Computed values

PET-OMat-S (machine-learned potential) predicts that C2CrTi in R-3m (+0.5% biaxial strain in the (0001) plane) has a V/N of 9.4 A^3/atom.
GGA-PBEsol predicts that Pd2Au3Ag2Si3 in P2/m has a mean bond length between the Ag site and its 10 nearest neighbours of 2.833 Å.
GGA-PBE predicts that PbCdSeTe in R3m (at 6 GPa) has a (V − V_0)/V_0 of -9.501 %.
GGA-PBE predicts that LaYO3 in P3m1 (+1.5% uniaxial strain along [0001], other dimensions held) has an average electron effective mass of 1.01 m₀.
MACE-MPA-0 (machine-learned potential) predicts that Ba3HfO9Pb2 in P4/mmm has a ΔE_f of -2.39 eV atom⁻¹.
optB88-vdW gives CdSnTe2 in P4mm a V/N of 33.3 A^3/atom.
PBE+D3+SOC predicts that Ge4SiSn3 in P3m1 (+1.5% biaxial strain in the (0001) plane) has a density of states N(E) averaged over approximately E_F ± 0.2 eV of 0.083 states/eV per atom.
GGA-PBE gives K3Na2Cl5 in Immm a V/N of 28.9 A^3/atom.
GGA-PBEsol gives Cs2F4Hg in I4/mmm a calculated band gap of 1.97 eV.
SCAN gives O6Pb2TiZr in P4mm (remark: doubtful) an average electron effective mass of 0.92 m₀.
CHGNet 0.3.0 (machine-learned potential) predicts that Cu2MgS4Sn in P-3m1 (at 6 GPa) (remark: doubtful: it relaxed to a cell whose proportions differ from the given one's by over 8%) has a V/N of 19.5 A^3/atom.
GGA-PBE predicts that AgCl3Li2 in C2/m (remark: doubtful) has a directionally averaged hole effective mass (harmonic mean) of 1.302 m₀.
GGA-PBEsol gives GeNi4Si3 in R3 (-0.5% biaxial strain in the (0001) plane) a density of states N(E) averaged over approximately E_F ± 0.2 eV of 0.338 states/eV per atom, an E(ε) − E(0) of 0.489 meV per atom and an average of the two in-plane principal stresses (tension taken as positive) of -1.343 GPa.
GGA-PBEsol gives B20 MnSi (-2.25% biaxial strain in the (001) plane, other dimensions held) a mean nearest-neighbor separation of 2.230 Å, a smallest first-neighbour distance of manganese of 2.230 Å and a maximum first-shell bond length around manganese of 2.730 Å.
Experimentally, unstrained CsI (Pm-3m) has a band gap of 6.2 eV. GW (G0W0 from PBE) predicts that rocksalt CsI (-1.5% biaxial strain in the (001) plane) has a calculated band gap of 5.97 eV.
rev-vdW-DF2 gives AlBN2 in Pmmn a ΔE_f of -0.99 eV atom⁻¹.